First-principles data

We ran PBE+D3 on diamond-cubic Ge [Fd-3m] and found that its atomic volume is 23.1 Å³ per atom. As measured, it has a volume of 22.63 Å³/atom (diffraction).
When orthorhombic Sb₂Se₃ (structure from r2SCAN with the rVV10 vdW correction) is calculated with LAK, the theoretical bandgap energy is 1.28 eV. In experiments on Sb2Se3 (Pnma), the band gap is 1.2 eV (orthorhombic, 0 K, approximate).
When sulvanite-type Cu₃NbS₄ is calculated with r²SCAN+rVV10, the cohesive energy E_coh is 4.62 eV atom⁻¹.
When rhombohedral K₂Mg(CO₃)₂ [#166] is calculated with PBE+D3, the atomic volume is 12.2 Å³ per atom.
When orthorhombic TlTaS₃ [#62] is calculated with SCAN, the atomic volume is 23.6 Å³ per atom. Experiment gives TlTaS3 (Pnma) a volume of 22.97 Å³/atom (diffraction).
When orthorhombic Cs₂AgVS₄ [#70] (structure from r2SCAN with the rVV10 vdW correction) is calculated with G0W0@HSE06, the theoretical bandgap energy is 3.00 eV.
We ran RPBE on orthorhombic YbCl₂ [#61] and found that its atomic volume is 27.9 Å³ per atom. Measurements on it find a volume of 25.61 Å³/atom (diffraction).
We ran PBE0 on scheelite-type CaMoO₄ and found that its theoretical bandgap energy is 5.84 eV. Measurements on it find a band gap of 3.79 eV (tetragonal scheelite, powder, UV-vis diffuse reflectance).
When C15 TaV2 [Fd-3m] is calculated with BEEF-vdW, the magnetic moment is 0.00 μB/atom.
When FeB-type ZrSi is calculated with HSEsol, the formation enthalpy is -1.08 eV atom⁻¹. Measurements on it find a formation enthalpy of -37 kcal/mol (FeB type, 298 K).
When monoclinic ZnAs₂ is calculated with hybrid DFT (HSE06), the atomic volume is 23.5 Å³ per atom. In the lab, it shows a volume of 23.29 Å³/atom (diffraction).
We ran G0W0@HSE06 on double perovskite Cs₂NaBiCl₆ (structure from r2SCAN with the rVV10 vdW correction) and found that its theoretical bandgap energy is 6.29 eV. Experimentally, Cs2NaBiCl6 (Fm-3m) has an optical gap of 3.42 eV (UV-vis absorption).
When trigonal PtSe₂ [#164] (r2SCAN-optimized structure) is calculated with B3LYP (remark: it relaxed far from the starting structure), the theoretical bandgap energy is 1.23 eV. In the lab, PtSe2 (1T, P-3m1) shows a band gap of 0.62 eV (film, bilayer, scanning tunneling spectroscopy).
When monoclinic Pb₅S₂I₆ [#12] (structure from r2SCAN with the rVV10 vdW correction) is calculated with DD-RSH-CAM with spin-orbit coupling, the theoretical Eg^dir is 2.31 eV. When Pb5S2I6 (C2/m) is measured, the optical gap is 2.0 eV (approximate value, reflection spectra).
We ran revPBE+D3 on orthorhombic Rh₂S₃ [#60] and found that its atomic volume is 15.2 Å³ per atom. When Rh2S3 (Pbcn) is measured, the volume is 15.54 Å³/atom (diffraction).
When orthorhombic Sm₄GaSbS₉ [#41] is calculated with optB88-vdW, the a-axis lattice constant is 13.731 Å, the unit-cell parameter b is 14.076 Å and the lattice parameter c is 14.289 Å. When Sm4GaSbS9 (Aea2) is measured, a = 13.64, b = 13.983, c = 14.166 Å (293 K, diffraction, on the paper's own axes).
When rock-salt ZrC [Fm-3m] is calculated with PBE0, the isotropic shear modulus is 184 GPa, the orientation-averaged Young's modulus is 440 GPa, the polycrystalline Poisson's ratio ν is 0.193, the second-order elastic constant C11 is 500 GPa, the second-order elastic constant C12 is 108 GPa and the second-order elastic constant C13 is 108 GPa. As measured, ZrC (Fm-3m) has a shear modulus of 165 GPa (NaCl type), a Young's modulus of 410 GPa (cubic), a Poisson's ratio of 0.19 (cubic), a C11 of 472 GPa (single crystal, 298 K, carbon-deficient, ZrC0.89 to ZrC0.94) and a C12 of 99 GPa (rock salt, single crystal).
When Th3P4-type Nd₃Te₄ is calculated with SCAN, the atomic volume is 30.9 Å³ per atom. When Nd3Te4 (I-43d) is measured, the volume is 29.95 Å³/atom (diffraction).
We ran vdW-DF3-opt2 on alpha-Bi₂Mo₃O₁₂ and found that its formation enthalpy is -1.93 eV atom⁻¹.
When MoBr3 [Pmmn] is calculated with PBE+U, the theoretical Eg^dir is 3.10 eV.
When hexagonal Re₂C [#194] is calculated with HSE06+D3, the second-order elastic constant C33 is 1130 GPa, the second-order elastic constant C44 is 313 GPa and the second-order elastic constant C66 is 304 GPa.
When HoVO4 [I41/amd] is calculated with r²SCAN, at 300 K with vibrations, the atomic volume is 13.2 Å³ per atom. When HoVO4 (I41/amd) is measured, the volume is 12.98 Å³/atom (diffraction).
We ran optB86b-vdW on B2 HfRu [Pm-3m] and found that its magnetic moment is 0.00 μB/atom.
When orthorhombic Cd₄P₂I₃ [#61] (structure from r2SCAN with the rVV10 vdW correction) is calculated with G0W0@r²SCAN, the theoretical Eg^dir is 2.52 eV.
When rock-salt SrSe [#225] is calculated with DFT (r2SCAN), the atomic volume is 30.9 Å³ per atom. Measurements on it find a volume of 30.23 Å³/atom (diffraction).
When tetragonal CdSiP₂ [#122] is calculated with DFT (r2SCAN), the formation enthalpy is -0.29 eV atom⁻¹. As measured, it has a formation enthalpy of -108.8 kJ/mol.
When filled skutterudite LaOs₄Sb₁₂ is calculated with r²SCAN0, the magnetic moment is 0.00 μB/atom.
When 3R-CuInO₂ is calculated with revPBE+D3, the a-axis lattice constant is 3.312 Å and the lattice parameter c is 17.537 Å. Experimentally, it has a = 3.292, c = 17.388 Å (delafossite).
When alpha-BaZn2As2 [Pnma] is calculated with LAK, the formation enthalpy is -0.78 eV atom⁻¹.
We ran MS2 on trigonal BiTeI [#156] and found that its atomic volume is 39.5 Å³ per atom.
When CsCl-type CsAu (r2SCAN-optimized structure) is calculated with LC-ωPBE, the theoretical Eg^dir is 5.21 eV.
When cubic SiB₆ is calculated with r²SCAN+D3 (remark: D3 may have made this false), the atomic volume is 9.9 Å³ per atom. As measured, it has a volume of 10.06 Å³/atom (diffraction).